First-principles data

compound & space group & case & method & remark & result & measured \\
\hline
Pb3SrS4 & No. 221 & - & GGA-PBEsol & - & cell volume per atom 26 A^3/atom & - \\
NiPtCaSi2 & No. 119 & - & GGA-PBEsol & - & lowest q = 0 optical phonon frequency ν_opt (minus sign if imaginary) 123.9 cm⁻¹ & - \\
In4PAs3 & Pmm2 & - & r2SCAN0 & - & theoretical direct gap E_g,dir 1.417 eV & - \\
CuLaSb & No. 194 & - & r²SCAN & - & E_f -0.9 eV/atom & - \\
CsAcF4 & P4/mmm & - & HSEsol & - & theoretical band-gap energy 8.0 eV & - \\
CdMnCl2 & No. 12 & - & GGA-PBEsol & - & E_f -0.6 eV/atom & - \\
VSc3O6 & No. 146 & - & HSE & - & E_f -3.5 eV/atom & - \\
hexagonal WSi2 & No. 180 & -0.8% uniaxial strain parallel to [11-20] & r²SCAN & - & E_strain 1.128 meV/atom; applied uniaxial stress (σ > 0 for tension) -3.410 GPa & - \\
PbAuPr & No. 186 & - & optPBE-vdW & - & DOS within ~0.2 eV of E_F 1.937 states/eV per atom; spin polarization around the Fermi energy 87.68 %; largest on-site spin moment 2.083 μ_B & - \\
NbMoSi2C4 & P3m1 & at 4 GPa & PET-OMAD-S (machine-learned potential) & without LO-TO splitting & top zone-centre optical mode 776 cm⁻¹ & - \\
HPbSeCl & No. 12 & +3% (001) biaxial strain & rVV10 & - & lowest q = 0 optical phonon frequency ν_opt (minus sign if imaginary) 28.38 cm⁻¹ & - \\
Mg2Cd4Se5Te & No. 8 & - & r²SCAN & - & E_f -0.9 eV/atom & - \\
wolframite-type InVO4 & P2/c & - & LDA & - & theoretical direct gap E_g,dir 1.669 eV & - \\
TiRb2Cl6 & No. 164 & cell parameters taken from Cs2TiCl6 & r2SCAN+SOC & - & theoretical direct gap E_g,dir 2.486 eV & - \\
PbSrN2 & No. 122 & - & mBEEF & - & theoretical direct gap E_g,dir 0.744 eV & - \\
CdAs2 & No. 98 & -4.5% (110) biaxial strain & PET-OMat-S (machine-learned potential) & without LO-TO splitting & top zone-centre optical mode 250 cm⁻¹ & - \\
V2TaN & No. 12 & - & r2SCAN+SOC & - & DOS within ~0.2 eV of E_F 0.504 states/eV per atom; mean Fermi velocity ⟨v_F⟩ 3.380 10⁵ m/s & - \\
NaLiIn2Te4 & I-4 & - & r²SCAN & - & theoretical band-gap energy 1.8 eV & - \\
Ta2ScLaO8 & No. 5 & -3% (100) biaxial strain & GGA-PBEsol & without LO-TO splitting & top zone-centre optical mode 815 cm⁻¹ & - \\
In3AuBa2 & No. 8 & - & r2SCAN+SOC & - & DOS within ~0.2 eV of E_F 0.651 states/eV per atom & - \\
Sn3PdLa2 & No. 8 & - & HSE & - & DOS within ~0.2 eV of E_F 0.449 states/eV per atom & - \\
zinc-blende GaSb & No. 216 & - & r²SCAN & - & Tr(κ_L)/3 at room temperature 38.05 W/(m K); κ_l,avg (300 K, no isotope scattering) 39.04 W/(m K) & thermal conductivity 0.35 W/(cm K) (zincblende, 300 K) \\
InAgRb2Br4 & No. 10 & - & MACE-MPA-0 (machine-learned potential) & - & bulk elastic modulus 12 GPa & - \\
ordered CdSe0.6Te0.4 & No. 44 & +0.8% (010) biaxial strain & HSE & - & theoretical band-gap energy 1.3 eV & CdSe0.6Te0.4 (hexagonal, P63mc): band gap 1.55 eV (film, optical absorption) \\